SrHgAsI in No. 166; vdW-DF3-opt1; mean atomic volume 32 A^3/atom
Mn2OsSi in No. 47, -1.2% biaxial strain in the (100) plane; LDA; magnetization M 0.5 μB/atom
Zr3As4 in No. 220; WC; electronic DOS in a window of about ±0.4 eV centered on the Fermi energy 0.272 states/eV per atom
Ca2MoO5 in No. 5, at 3 GPa; PET-OMAD-S (machine-learned potential) (remark: without LO-TO splitting); highest-frequency Γ mode without LO–TO splitting 797 1/cm
LuScHf2Ge8 in No. 8; HSE06; mean atomic volume 18 A^3/atom
PtSb2 in No. 225; MACE-MPA-0 (machine-learned potential); formation energy -0.3 eV atom⁻¹ [lab value: PtSb2 (Pa-3): formation enthalpy -159.6 kJ/mol (powder, high-temperature direct synthesis calorimetry)]
ordered MoS0.5Te1.5 in No. 164; r²SCAN+rVV10; mean atomic volume 24 A^3/atom
BaZn2GaGe in No. 119; PBEsol; basal-plane ρλ 11.00 10⁻¹⁶ Ω m²; ρλ product along [001] 25.48 10⁻¹⁶ Ω m²; Poisson's ratio (Hill) 0.281; polycrystalline longitudinal elastic wave velocity vl 3.834 km/s; aggregate shear-wave velocity VS 2.115 km/s; Debye temperature from elastic constants 253.6 K